Computed values

1. BaLaNaO6W (space group F-43m): PBEsol mass density 6.201 g/cc, ⟨dNN⟩ 2.186 angstrom, lattice constant a 8.528 angstrom, avg. NN distance at the La site (6 neighbors) 2.338 angstrom
2. CoMn2Ni9 (space group P-3m1): HSE06 E_form -0.2 eV per atom
3. CaCdCs2Sb2 (space group P-4m2): r2SCAN50 calculated lowest direct band-gap energy E_dir 3.281 eV
4. LiNO4Zn (space group I-4): r²SCAN (remark: without LO-TO splitting) ω_max(Γ) 944 1/cm
5. Al2MnNb (space group Imm2): PBEsol V/N 14 A^3/atom
6. C4TaV2W (space group P3m1): PBEsol elastic modulus C33 767.6 GPa, elastic modulus C44 102.9 GPa, νH 0.293, polycrystalline P-wave velocity 7.042 km/s, transverse elastic wave velocity in the polycrystal 3.807 km/s, θD from the mean sound velocity 588.0 K
7. AsN2SiTi4 (space group P-6m2): r²SCAN D(E) averaged from about 0.2 eV below to about 0.2 eV above EF 0.447 states/eV per atom
8. CoZnZr (space group Cmcm), +0.8% axial strain in the [001] direction: MACE-MPA-0 (machine-learned potential) (remark: without LO-TO splitting) ω_max(Γ) 226 1/cm
9. Mg2ZnSSeTe (space group C2): HSE06 V/N 26 A^3/atom
10. YbNi4Cd (space group F-43m): r²SCAN (remark: doubtful: two programs disagree under PBEsol) D(E) averaged from about 0.2 eV below to about 0.2 eV above EF 2.716 states/eV per atom
11. H6RuSr2 (space group Fm-3m), +3% biaxial strain in (001), no Poisson relaxation: r²SCAN (remark: without LO-TO splitting) ω_max(Γ) 1765 1/cm
12. AlLaLi2O4 (space group I-42m), (110)-plane biaxial strain: +2.4%: HSE06 calculated band gap Eg 6.4 eV
13. AuCsF4 (space group Immm): r2SCAN+D3(BJ)-ATM E_form -2.0 eV per atom
14. AuCu (space group R-3m): HSE06 V/N 15 A^3/atom [measured: AuCu (P4/mmm): volume 14.39 Å³/atom (diffraction)]
15. MnCo2Sn3 (space group Cmmm): PET-OMat-S (machine-learned potential) G_VRH 55.26 GPa, polycrystalline Young's modulus (Hill) 139.1 GPa, νH 0.259, polycrystalline P-wave velocity 4.576 km/s, transverse elastic wave velocity in the polycrystal 2.611 km/s, θD from the mean sound velocity 329.3 K
16. GaLaNPt (space group P4/nmm): PBEsol D(E) averaged from about 0.2 eV below to about 0.2 eV above EF 0.322 states/eV per atom, G_VRH 54.50 GPa, polycrystalline Young's modulus (Hill) 144.6 GPa, elastic modulus C11 170.2 GPa, elastic modulus C12 122.8 GPa, elastic modulus C13 105.9 GPa
17. CoIrW2 (space group Pmmm): HSE06 (remark: doubtful: it includes the strain energy of another functional's geometry) E_form 0.1 eV per atom
18. GaRu3 (space group Fm-3m), lattice fixed to that of Fe3Ga: r²SCAN ⟨dNN⟩ 2.509 angstrom, avg. NN distance at the Ru site (8 neighbors) 2.509 angstrom
19. Cr2VW (space group Fm-3m): LDA (remark: without LO-TO splitting) ω_max(Γ) 314 1/cm
20. Cl (space group Cmce), under 4 GPa: rVV10 V/N 22 A^3/atom [measured: Cl (Cmce) at ambient pressure: volume 27.53 Å³/atom (22 K, diffraction)]
21. TaW (space group Cmmm): r²SCAN lattice constant a 3.233 angstrom, b lattice parameter 4.611 angstrom, lattice parameter c 4.522 angstrom, mass density 17.97 g/cc, ⟨dNN⟩ 2.779 angstrom
22. Hg2S4SeZn3 (space group R3m): Stillinger-Weber (force field) min. optical phonon freq. at Γ (imag. as negative) 36.71 1/cm
23. Al2Ga2InSb5 (space group I-4m2): PBEsol calculated lowest direct band-gap energy E_dir 0.274 eV
24. AsCsH (space group P-1): HSE06 calculated band gap Eg 1.2 eV